Simulation summary

| Formula | Symmetry | Case | Theory | Remark | Calculated smallest direct gap [eV] | experiment |
|---|---|---|---|---|---|---|
| lanthanum tantalate | P4/mmm, No. 123 | in the LuTaO4 lattice | PBE | - | 1.744 | - |
| Li5PO | F-43m, No. 216 | - | r2SCAN | - | 1.278 | - |
| MoSeTe | P-6m2, No. 187 | - | rev-vdW-DF2 | - | 0.597 | - |
| Pb2GeSe3 | P-3m1 | - | PBE0 | - | 0.920 | - |
| ZrSiC2 | R3m, No. 160 | +4.5% (0001) biaxial strain, out-of-plane dimension fixed | GW (G₀W₀@PBEsol) | - | 1.598 | - |
| WMoSe4 | Pmma | - | GW (G₀W₀@PBE) | - | 1.419 | WMoSe4 (alloy, P63/mmc): smallest direct gap = 1.56 eV (optical absorption at room temperature) |
| β-quartz silica | - | under biaxial strain of +1.6% in the (10-10) plane | PBE+D3 | - | 5.559 | unstrained SiO2 (P42/mnm): optical gap = 8.75 eV (single crystal, 290 K, optical absorption threshold) |
| ZrHf2S4Se2 | - | freestanding sheet, uniaxial ε = +1.6% along the shortest lattice translation | r2SCAN | - | 1.500 | - |
| NbNaO2 | P63/mmc, No. 194 | - | PBE | - | 1.625 | - |
| Zr2BiKO6 | Pmm2, No. 25 | - | HSE06@PBE | - | 4.811 | - |
| ordered Zr0.5Ti0.5O2 | P-4m2, No. 115 | at 5 gigapascals | r2SCAN | - | 2.877 | Zr0.5Ti0.5O2 (alloy, Pbcn) at ambient pressure: band gap = 3.65 eV (diffuse reflectance at room temperature) |
| strontium selenide | Fm-3m, No. 225 | - | HSE06@PBE | - | 3.655 | smallest direct gap = 4.47 eV (NaCl structure, 2 K, at X) |
| PbZrO3 | Amm2 | -0.8% biaxial strain in the (001) plane | HSE06@PBE | - | 3.969 | - |
| CdSnO2 | P4mm, No. 99 | in the SnZnO2 lattice | r2SCAN+rVV10 | - | 1.221 | - |
| WMo3S5Se3 | Pm | +2.25% shear strain between [010] and [001] | GFN1-xTB (tight binding) | doubtful: it relaxed to a cell whose proportions differ from the given one's by over 8% | 1.079 | - |
| gamma-GaSe | R3m | -1.6% biaxial strain in the (0001) plane | PBEsol+D3(BJ) | - | 1.046 | unstrained GaSe (R3m): band gap = 2.1 eV (Photoluminescence) |